Computed values

[GGA-PBE] Hf5CN4 (C2/m), -0.5% uniaxial strain along [010]: density of states within about 0.2 eV of the Fermi level = 0.279 states/eV per atom, energy relative to the unstrained cell = 0.377 meV/atom, uniaxial stress, positive in tension = -1.980 GPa
[GGA-PBEsol] In2TeS (Fmmm), +0.8% biaxial strain in the (001) plane: energy relative to the unstrained cell = 0.425 meV/atom, mean in-plane stress, positive in tension = 0.468 GPa
[PET-OMat-S+D3(BJ) (machine-learned potential)] rock salt potassium bromide (Fm-3m, No. 225): volume = 35.4 Å³/atom [measured: volume 35.69 Å³/atom (diffraction)]
[GGA-PBE] tetragonal MgCu2Se2 (P-4m2, No. 115), +1% uniaxial strain along [100]: volume = 20.3 Å³/atom
[GGA-PBEsol] monoclinic ordered Hg0.25Zn0.75S (Pm, No. 6) (remark: without LO-TO splitting): highest zone-center phonon = 340 cm-1
[CHGNet 0.3.0 (machine-learned potential)] tetra-auricupride (AuCu) (remark: without LO-TO splitting): highest zone-center phonon = 138 cm-1
[GGA-PBEsol] tetragonal B2Te5 (I4/m, No. 87): density = 6.155 g/cm³, mean distance to the nearest neighbour = 2.387 Å, lattice constant a = 7.642 Å, lattice constant c = 6.094 Å, mean distance from the B site to its 4 nearest neighbours = 2.282 Å
[GGA-PBEsol] rhombohedral Co3Sn2 (R-3m, No. 166), +4.5% biaxial strain in the (0001) plane: magnetic moment = 0.30 μB/atom
[SevenNet-l3i5 (machine-learned potential)] monoclinic Sc7Cl10 (heptascandium decachloride) (C2/m, No. 12), -1% biaxial strain in the (001) plane: volume = 26.0 Å³/atom [measured: unstrained Sc7Cl10 (C2/m): volume 23.71 Å³/atom (diffraction)]
[revTPSS] trigonal TlVCSn (P3m1, No. 156): computed band gap = 0.00 eV
[vdW-DF] α-SnO (P4/nmm), +1% biaxial strain in the (001) plane (remark: doubtful: it relaxed to a cell whose proportions differ from the given one's by over 8%): energy relative to the unstrained cell = 1.682 meV/atom, mean in-plane stress, positive in tension = 1.271 GPa
[GLLB-SC] orthorhombic InAlPAs (Pmm2, No. 25), -3% biaxial strain in the (001) plane: computed band gap = 1.74 eV
[revTPSS] NiFe (R-3m): density of states within about 0.2 eV of the Fermi level = 0.827 states/eV per atom, mean Fermi velocity = 3.697 10⁵ m/s, spin polarisation near the Fermi level = -59.60 %, largest spin moment on one atom = 2.507 μB [measured: Fe0.5Ni0.5 (alloy, Fm-3m): ordered moment 2.54 μB (single crystal, for Fe, 300 K, disordered, neutron scattering)]
[GGA-PBE] SnGe6Pb (Pm): density = 5.710 g/cm³, mean distance to the nearest neighbour = 2.559 Å, lattice constant a = 7.401 Å, lattice constant b = 4.265 Å, lattice constant c = 7.443 Å, β of the conventional cell = 109.5 °
[MS2] orthorhombic NaLiMg2F6 (Amm2, No. 38), at 2.5 GPa: electron effective mass = 0.57 m_e
[PET-OMat-S (machine-learned potential)] rhombohedral ordered Sn0.125Ge0.125Si0.75 (R3m, No. 160): formation energy = 0.08 eV/atom
[MACE-MPA-0 (machine-learned potential)] CuAu-I Ga0.5Al0.5As, +3% uniaxial strain along [100]: volume = 23.9 Å³/atom
[GGA-PBEsol] InGaZnO4 (R3m), -1.2% biaxial strain in the (0001) plane: volume = 11.6 Å³/atom
[revTPSS] Si3GeN4SeO (P1), +1.5% biaxial strain in the (100) plane, other dimensions held: computed band gap = 3.76 eV
[GGA-PBEsol] trigonal LiCaGaAs2 (P3m1, No. 156), -1.2% biaxial strain in the (0001) plane (remark: without LO-TO splitting): highest zone-center phonon = 395 cm-1
[GGA-PBEsol] orthorhombic ordered NiGe0.5Si0.5 (Pmc21, No. 26): volume = 12.5 Å³/atom
[GGA-PBE] tetragonal Li3PS2Se2 (P-42m, No. 111), Cmm2 order with 57% unlike pairs (remark: doubtful: the cells may differ in a second way, such as a distortion that only some of them made, so their differences needn't come from the stated change): computed band gap = 1.90 eV
[rev-vdW-DF2] hexagonal BAs (boron arsenide) (P63/mmc, No. 194), -3% biaxial strain in the (0001) plane: volume = 17.1 Å³/atom [measured: unstrained BAs (F-43m): volume 13.63 Å³/atom (diffraction)]
[DFT-LDA] tetragonal Al2GaBAs4 (P-42m, No. 111), +2.4% biaxial strain in the (001) plane: electron effective mass = 0.22 m_e